SnSiO₄ in No. 65, at the lattice parameters of TiSiO₄; GGA-PBE; lowest optical-branch frequency at the BZ center (negative for an imaginary mode): 48.76 cm^-1; mean electronic dielectric constant ε∞: 3.810; directionally averaged long-wavelength refractive index: 1.952
GeSb₂Te₄ in No. 160; rVV10; atomic volume: 32.8 Å^3/atom
rhombohedral Bi₂Se₃ in No. 166; mBJ; computed minimum direct band gap: 0.632 eV [measured: band gap 0.27 eV (tetradymite, 298 K)]
RbBr in No. 221, ε_biax = +1% in the (001) plane; PET-OMat-S+D3(BJ) (machine-learned potential); atomic volume: 35.3 Å^3/atom [measured: unstrained RbBr (Fm-3m): volume 40.65 Å³/atom (diffraction)]
MnNbAs₂ in No. 164, ε_biax = +1% in the (0001) plane; GGA-PBEsol; unit-cell edge length a: 3.447 Å; lattice parameter c: 6.199 Å; theoretical density: 7.749 g/cc; average nearest-neighbor distance ⟨dNN⟩: 2.478 Å; shortest Mn nearest-neighbour distance: 2.431 Å; d_max from Mn to its first coordination shell: 2.431 Å
icosahedral boron arsenide (B₆As); r²SCAN; effective mass of electrons: 0.33 mₑ
Sc₅InN₆ in No. 12, ε_biax = +3% in the (001) plane; GGA-PBEsol; unit-cell edge length a: 16.98 Å; cell parameter along the b axis: 3.283 Å; lattice parameter c: 5.453 Å; theoretical density: 4.945 g/cc; average nearest-neighbor distance ⟨dNN⟩: 2.203 Å; shortest Sc nearest-neighbour distance: 2.175 Å
h-BN in No. 194; LDA; energy difference ΔE with respect to the P6̄m2 phase: 2.16 meV atom⁻¹; Hill-averaged shear modulus GH: 95.08 GPa; aggregate Young's modulus Y (VRH): 232.1 GPa; VRH Poisson's ratio: 0.221 [measured: Young's modulus 35 GPa (hexagonal, ceramic, hot-pressed, perpendicular direction), Poisson's ratio 0.3 (hexagonal (h-BN)); BN (cubic, F-43m): shear modulus 405 GPa (polycrystal, 298 K)]
Al2PAs in R3m; LDA; bulk elastic modulus: 82 GPa
MgZnSn₄O₁₀ in No. 38, ε_biax = -2% in the (001) plane; r²SCAN; unit-cell edge length a: 10.05 Å; cell parameter along the b axis: 3.866 Å; lattice parameter c: 10.51 Å; theoretical density: 5.896 g/cc; average nearest-neighbor distance ⟨dNN⟩: 2.003 Å; shortest Zn nearest-neighbour distance: 1.954 Å
PbGe₃Si₂N₈ in No. 6, uniaxial strain ∥ [010]: -1.2%; GGA-PBE; atomic volume: 12.7 Å^3/atom
Ge₃Hf₃N₈ in No. 9; r²SCAN; effective mass of electrons: 0.53 mₑ
Be₁₂Zr in No. 139; GGA-PBE; atomic volume: 9.0 Å^3/atom
LiMn₃Fe₂O₈ in No. 160, at p = 3 GPa; GGA-PBEsol; net spin moment: 0.86 μB/atom
Cr₃Si in No. 225; r²SCAN (remark: doubtful); net spin moment: 0.50 μB/atom
TeMoO₆, 2D sheet; GGA-PBE (remark: doubtful); electron work function: 8.35 eV
CrMoN2 in P-3m1; GGA-PBEsol; mean density of states in a window of roughly ±0.2 eV centred on EF: 0.651 states/eV per atom; mean Fermi velocity ⟨vF⟩: 4.552 10⁵ m/s
Ga₄P₃As in No. 115, ε_biax = -1.6% in the (001) plane; GW (G0W0@PBEsol); computed energy gap: 1.69 eV [measured: GaP0.75As0.25 (alloy, F-43m): band gap 2.12 eV (300 K, indirect, single-crystal epitaxial film, optical measurement)]
Hg₂ZnTe₃ in No. 44, +1.5% equibiaxial strain in (010), other strain components zero; LDA; lowest optical-branch frequency at the BZ center (negative for an imaginary mode): 26.52 cm^-1
La₅YO₉ in No. 156; GGA-PBE; ΔHf: -3.41 eV atom⁻¹
Au in No. 225; WC; mean density of states in a window of roughly ±0.2 eV centred on EF: 0.284 states/eV per atom; mean Fermi velocity ⟨vF⟩: 13.37 10⁵ m/s; Hill-averaged shear modulus GH: 23.66 GPa; aggregate Young's modulus Y (VRH): 67.90 GPa; elastic stiffness coefficient c11: 192.3 GPa; elastic stiffness coefficient c12: 166.0 GPa [measured: shear modulus 28.5 GPa (polycrystal, hard-drawn), Young's modulus 78.5 GPa (fcc, hard-drawn metal), C11 186 GPa (fcc, single crystal, 298 K), C12 157 GPa (single crystal, 298 K, adiabatic)]
Al₂PBi in No. 160; PET-OMAD-S (machine-learned potential); ΔHf: -0.11 eV atom⁻¹
TiPt₃SSe₇ in No. 6; r2SCAN+D3(BJ)-ATM (remark: doubtful: it relaxed to a cell whose proportions differ from the given one's by over 8%); atomic volume: 21.9 Å^3/atom
CuSnO₂, 2D sheet, uniaxial strain of +1.6% in the sheet plane, transverse to the shortest primitive vector, no Poisson relaxation; optB86b-vdW (remark: doubtful); electron work function: 5.48 eV